1. Hf2ZrSiO8 in P-42m, on the lattice of Hf2ZrTiO8: r2SCAN calculated band gap E$_g$ 4.2 eV
2. Cd$_2$Si$_2$PAs$_3$ in #1: HSE06 calculated band gap E$_g$ 1.8 eV
3. C$_{10}$H$_{12}$N$_2$O$_8$S$_2$ in #2, pressure: 2 GPa: r²SCANh calculated band gap E$_g$ 4.8 eV
4. Mg$_3$Hg$_2$SeTe$_4$ in #160: HSE06 calculated band gap E$_g$ 1.2 eV
5. KCdCO$_3$F in #187, pressure: 6 GPa: HSE06@PBE calculated band gap E$_g$ 4.1 eV [experimental value: KCdCO3F (P-6m2) at ambient pressure: optical gap 5.11 eV (powder, diffuse reflectance)]
6. Nb$_2$Re$_2$S$_5$Te$_3$ in #156: LDA calculated band gap E$_g$ 0.0 eV
7. CoLa₂PbSrTe₂O₁₂ in R3: r²SCAN50 calculated band gap E$_g$ 7.2 eV
8. InGa$_4$AlN$_6$ (indium gallium aluminum nitride) in #143, -1.5% [0001] uniaxial strain: HSE06 calculated band gap E$_g$ 3.1 eV